r²SCAN predicts that double perovskite Sr2AlNbO6 has an energy of formation of -3.31 eV/atom.
r²SCAN+rVV10 predicts that La2CdSe4(100) [Fd-3m] (remark: may be polar) has a surface energy of 0.65 J/m2.
r²SCAN gives Cs2SiSe4 [C2/m] a density of 3.96 g/cm³, an energy above competing phases of -24 meV/atom and a cohesive energy of 3.35 eV/atom.
the study of a defect (r²SCAN, against HSE06's band edges, with one trapped carrier's self-interaction removed) gives lanthanum incorporated on the zirconium sublattice in ZrSnO4 [Cmmm] a defect's formation energy in mid-gap, under the growth that favours it of 2.25 eV.
r²SCAN predicts that Ru3Ir7(100) [C2/m] has a surface energy of 3.19 J/m2.
r²SCAN gives chalcopyrite CuInS2 [I-42d] a volume of 21.2 Å³/atom. When CuInS2 (I-42d) is measured, the volume is 21.04 Å³/atom (diffraction).
r²SCAN predicts that Mg3Al2 [P4132] has a density of 2.15 g/cm³, an energy above competing phases of -3 meV/atom, a cohesive energy of 2.49 eV/atom and a states at Fermi level of 0.33 per eV per atom.
r²SCAN gives Mn6AlSi [P4/mmm] a computed band gap of 0.00 eV.